Simulation summary

| Formula | Symmetry | System | Method | Result | measured |
|---|---|---|---|---|---|
| GaInCu<sub>2</sub>O<sub>4</sub> | C2/m | pressure: 5 GPa | PBE0 | calculated energy band gap 2.8 eV | - |
| Al<sub>3</sub>GaO<sub>6</sub> | Cm | strained +2.4% in shear between [100] and [010] | GGA-PBEsol | calculated minimum direct energy gap 3.849 eV | Al3GaO6 (alloy, R-3c): band gap 7.88 eV (film, XPS energy-loss onset) |
| V<sub>3</sub>Se<sub>4</sub> | C2/m | - | r²SCAN | N(E) within ~0.2 eV of E<sub>F</sub> 0.351 states/eV per atom; degree of spin polarisation around E<sub>F</sub> 38.32 %; maximum local spin moment 1.986 Bohr magnetons | - |
| Pb2HfTiO6 | Imm2 | - | BLYP | calculated energy band gap 2.5 eV | - |